DFT results

rock-salt SrS [Fm-3m], +0.5% uniaxial strain along [001] | PW91 | directionally averaged hole effective mass (harmonic mean) 0.523 mₑ
Ga3BP4 [#215] | DFT (PBE) | directionally averaged hole effective mass (harmonic mean) 0.301 mₑ | Voigt–Reuss–Hill shear modulus 60.52 GPa | Hill-averaged Young's modulus 149.3 GPa | highest Γ-point phonon frequency of the simulation cell 563.0 cm-1 | ΔH_mix relative to BP (F-43m) and GaP (F-43m) 144.3 meV per atom | isotropic Poisson ratio (VRH) 0.233
xenotime YPO4 [I41/amd] | DFT (PBE) | directionally averaged hole effective mass (harmonic mean) 2.990 mₑ
ordered Sc0.5Al0.5N [#115], +1.5% biaxial strain parallel to (100) | WC | directionally averaged hole effective mass (harmonic mean) 1.863 mₑ
layered LiCoO2 | DFT-LDA | directionally averaged hole effective mass (harmonic mean) 3.855 mₑ
NaCl-type BaTe, +2% biaxial strain parallel to (110) | DFT-LDA | directionally averaged hole effective mass (harmonic mean) 0.357 mₑ | elastic strain energy 6.131 meV per atom | half-trace of the in-plane stress tensor (compression negative) 1.204 GPa
BGaP2 [#115] | DFT (PBE) | directionally averaged hole effective mass (harmonic mean) 0.245 mₑ
zinc-blende ZnS [F-43m], at 9 GPa | PBEsol+D3 | directionally averaged hole effective mass (harmonic mean) 0.368 mₑ [expt.: ZnS (zincblende, F-43m) at ambient pressure: hole mass 0.59 m_e (300 K)]
akimotoite (MgSiO3) [R-3] | DFT (PBEsol) (remark: doubtful) | directionally averaged hole effective mass (harmonic mean) 2.202 mₑ
antifluorite Na2Se | PBEsol+SOC | directionally averaged hole effective mass (harmonic mean) 0.694 mₑ
wurtzite ZnSe [P63mc] | GLLB-SC | directionally averaged hole effective mass (harmonic mean) 0.301 mₑ [expt.: ZnSe (zincblende, F-43m): hole mass 0.6 m_e]
delafossite CuInO2 [R-3m] | DFT-LDA (remark: doubtful) | directionally averaged hole effective mass (harmonic mean) 3.090 mₑ
B4As3N [#215] | r2SCAN meta-GGA | directionally averaged hole effective mass (harmonic mean) 0.240 mₑ | ΔH_mix relative to BN (F-43m) and BAs (F-43m) 481.5 meV per atom
2H-SnS2, +1.5% biaxial strain parallel to (0001), zero out-of-plane strain | r²SCAN+rVV10 (remark: doubtful) | directionally averaged hole effective mass (harmonic mean) 0.581 mₑ
GaB2P3 [#119] | DFT (PBE) | directionally averaged hole effective mass (harmonic mean) 0.257 mₑ
CaMg2Sb2 [#164], -0.5% biaxial strain parallel to (0001) | WC | directionally averaged hole effective mass (harmonic mean) 0.214 mₑ
B2AlAs3 [I-4m2] | rSCAN | directionally averaged hole effective mass (harmonic mean) 0.241 mₑ
AlBN2 [P-4m2], +4.5% shear strain between [001] and [100] | r2SCAN meta-GGA | directionally averaged hole effective mass (harmonic mean) 1.214 mₑ | elastic strain energy 11.22 meV per atom | σ_shear 9.928 GPa
GeSiC2 [P-6m2], -3% uniaxial strain along [1-100], other dimensions held | PBE+D3(BJ) (remark: doubtful) | directionally averaged hole effective mass (harmonic mean) 0.537 mₑ
B2AsSb [#160], uniaxial [0001] strain of +0.75% | DFT (PBEsol) | directionally averaged hole effective mass (harmonic mean) 0.224 mₑ | Voigt–Reuss–Hill shear modulus 100.6 GPa | Hill-averaged Young's modulus 234.0 GPa | elastic stiffness constant C11 259.7 GPa | elastic stiffness constant C12 49.28 GPa
NaSbF6 [Fm-3m], at 6 GPa | r2SCAN meta-GGA (remark: doubtful) | directionally averaged hole effective mass (harmonic mean) 3.625 mₑ
GaAlN2 [P3m1], +2% biaxial strain in the (11-20) plane | DFT (PBEsol) | directionally averaged hole effective mass (harmonic mean) 0.542 mₑ | Voigt–Reuss–Hill shear modulus 111.1 GPa | Hill-averaged Young's modulus 274.6 GPa | elastic strain energy 10.41 meV per atom | half-trace of the in-plane stress tensor (compression negative) 7.786 GPa
wurtzite ZnTe, P = 1.5 GPa | DFT (PBEsol) | directionally averaged hole effective mass (harmonic mean) 0.234 mₑ | Voigt–Reuss–Hill shear modulus 23.77 GPa | Hill-averaged Young's modulus 62.59 GPa | elastic stiffness constant C11 91.20 GPa | elastic stiffness constant C12 43.65 GPa [expt.: ZnTe (F-43m) at ambient pressure: shear modulus 23.4 GPa, Young's modulus 61.1 GPa; ZnTe (phase not stated) at ambient pressure: hole mass 0.6 m_e (directional geometric average mass)]
Al2BP3 [#119], uniaxial [100] strain of +0.5% | optB86b-vdW | directionally averaged hole effective mass (harmonic mean) 0.344 mₑ